Computed values

- Cs₃TeO₄F (space group I4/mcm): HSE12s calculated bandgap 5.4 eV
- In2Ga3P4Sb (space group Cm), +2.4% uniaxial strain along [010], other dimensions held: DFT-PBEsol calculated bandgap 0.6 eV
- Ti₅WRu₄ (space group P4/mmm), at 4 gigapascals: vdW-DF3-opt1 calculated bandgap 0.0 eV
- C18H8B2N4O4 (space group P-1), at 3 GPa: HSEsol calculated bandgap 0.9 eV
- Cs₃Ag₂Cl₃IBr (space group I-4m2): B1WC calculated bandgap 2.8 eV
- Tl3AsSeS2 (space group Cm): hybrid DFT (HSE06) calculated bandgap 1.4 eV
- CsY₂F₇ (space group Cmmm): AK13 calculated bandgap 8.4 eV
- baddeleyite-type TaNO, at 5 gigapascals: DFT (LDA) calculated bandgap 1.8 eV [experimental value: TaNO (P21/c) at ambient pressure: band gap = 2.4 eV (powder, diffuse reflectance)]
- MgPbSnTe₃ (space group P3m1): r²SCANh calculated bandgap 0.6 eV
- GaAsAl₄N₂P₄ (space group Cm), fixed InGaAl₄N₂P₄ cell: hybrid DFT (HSE06) calculated bandgap 1.1 eV
- C2H6Se6 (space group P21/c), -1% uniaxial strain along [010]: rev-vdW-DF2 calculated bandgap 0.7 eV
- Al3In3P2Bi3Sb (space group Pmm2): HSEsol calculated bandgap 0.0 eV
- CaIrPb₂ (space group Cmcm): hybrid DFT (HSE06) calculated bandgap 0.0 eV
- B₂AsSb (space group R3m): revPBE0 calculated bandgap 2.0 eV
- Ba₂Au₄Zn₃Ga (space group P-4m2), biaxially strained by +4.5% in the (001) plane: DFT-PBEsol calculated bandgap 0.0 eV
- Hf₂TeOH₂Br₂ (space group Pm): DD-RSH-CAM calculated bandgap 2.2 eV
- MnN (space group I4/mmm), biaxially strained by +2% in the (100) plane: hybrid DFT (HSE06) calculated bandgap 0.0 eV
- CS₂ (space group P4₂/mnm): HSE06+D3 calculated bandgap 4.1 eV
- TaW₃Pt₂ (space group Cmmm): r²SCAN+rVV10 calculated bandgap 0.0 eV
- SrHg₂InBi (space group C2/m): HSEsol calculated bandgap 0.0 eV
- ZrTaSn₂S₈ (space group P2/m), fixed ZrTaSn₂Se₈ cell: HSE06+D3(BJ) calculated bandgap 0.0 eV
- BeCuGaSe₃ (space group Cc): M08-HX calculated bandgap 5.0 eV
- TaCo₂Ni (space group I-4m2): HISS calculated bandgap 0.0 eV
- Pt₃TeS₃Se₂ (space group P3m1), biaxially strained by -1% in the (0001) plane: r²SCAN+rVV10 calculated bandgap 0.0 eV
- Si₂CN₄ (space group Aea2), uniaxial strain ε = +0.5% along [010]: DD-RSH-CAM calculated bandgap 7.4 eV
- hexagonal ZnTe (space group P6₃mc), biaxially strained by -2.4% in the (10-10) plane: DFT (LDA) (remark: doubtful: the result may owe much to the strain of another method's geometry) calculated bandgap 1.0 eV [experimental value: ZnTe (P63mc): band gap = 2.3 eV (nanostructure, micro-photoluminescence of single nanowires at room temperature)]
- HgCdSTe (space group R3m), -2% biaxial strain in the (0001) plane: DFT (LDA) calculated bandgap 0.0 eV
- CaMgNi4 (space group F-43m): WC calculated bandgap 0.0 eV
- Cd4Sn4Se7Te (space group Pmm2): hybrid DFT (HSE06) calculated bandgap 0.2 eV
- CsRbAg₆Te₄ (space group C2/m), uniaxial strain ε = -1.6% along [001]: DFT-PBEsol calculated bandgap 1.5 eV
- RbCaCl₃ (space group P4/mbm), fixed RbSrCl₃ cell: PBE0 calculated bandgap 6.8 eV
- Sc₂Pd₃Ag (space group P4mm): DFT (r2SCAN) calculated bandgap 0.0 eV